DFT results

formula & symmetry & case & functional & calculated min. direct gap [eV] & experiment \\
\hline
Zr₃Se₅S & - & atomically thin sheet, using the Sn₃Se₅S cell parameters & HSE03 & 1.865 & - \\
CdZnSe₂ & P-3m1 & - & LDA (VWN) & 0.780 & CdZnSe2 (alloy, F-43m): band gap 2.1 eV (experimental value quoted from Adachi's 2009 compilation) \\
GeSi₂O₆ & C2 & ε_biax = +1% in the (001) plane, all other strains zero & WC & 4.719 & - \\
RbSO2F & P21/m & +1% biaxial strain in the (001) plane & mBJ & 5.890 & - \\
Pb2HfZrO6 & R3m & at 1.5 GPa & DFT (PBE) & 3.043 & - \\
PbZrO₂Se & P4/mmm & pressure: 10 GPa & HSE06@PBE & 1.249 & - \\
Sr₂MgWO₆ & I4/m & - & HSE06@PBE & 4.765 & optical gap 3.6 eV (at room temperature, from the onset of optical absorption) \\
W₂Se₃Te & P3m1 & pressure: 2 GPa & PBE0@PBE & 2.459 & - \\
NaSb & P2₁/c & under uniaxial strain of +1.5% in the [100] direction & DFT (PBE) & 0.572 & unstrained NaSb (P21/c): band gap 0.82 eV \\
2H-SnS₂ & - & ε_biax = +2.4% in the (0001) plane, all other strains zero & LDA (VWN) & 0.996 & unstrained SnS2 (CdI2 type, P-3m1): smallest direct gap 2.88 eV (single crystal, forbidden direct transitions, optical absorption) \\
LiSbTe2 & P-3m1 & -3% uniaxial strain along [0001] & GW (G₀W₀@LDA) & 0.912 & - \\
Ba2CaSn3O9 & P-3m1 & - & DFT-LDA & 0.923 & - \\
Na2La2Ti3O10 & I4/mmm & at 8 GPa & HSE06 hybrid DFT & 3.707 & Na2La2Ti3O10 (I4/mmm) at ambient pressure: band gap 3.5 eV (powder) \\
K₂PtBr₄ & P4/mmm & +0.8% (001) biaxial strain & DFT (PBE) & 1.457 & - \\
Ba2ZrTiO6 & Pmm2 & - & HSE06 hybrid DFT & 4.282 & - \\
In₄Al₂P₅Sb & Pm & under uniaxial strain of -1.5% in the [001] direction & PBE+D3(BJ) & 0.300 & - \\
rorisite (CaFCl) & P4/nmm & - & optB88-vdW & 5.647 & - \\
MgSnO2 & P4mm & at 1 GPa & DFT-LDA & 1.853 & - \\
wurtzite SiGe & - & - & GW (G₀W₀@PBE) & 1.095 & - \\
GaAlO3 & Cm & +0.75% biaxial strain in the (001) plane & PBE+D3(BJ) & 3.249 & GaAlO3 (alloy, R-3c): band gap 6.45 eV (film, XPS energy-loss onset) \\
GeSi₃O₈ & P3 & +1.6% strain along [0001], no Poisson relaxation & HSE06+D3(BJ) & 6.600 & - \\
Sn₂ZnSeTe₂ & P3m1 & - & DFT (PBE) & 0.730 & - \\
GeSi3 & P3m1 & +1.6% uniaxial strain along [0001], other dimensions held & GW (G₀W₀@PBE) & 1.294 & - \\
PbMg2Se3 & P-3m1 & - & LDA (VWN)+SOC & 0.950 & - \\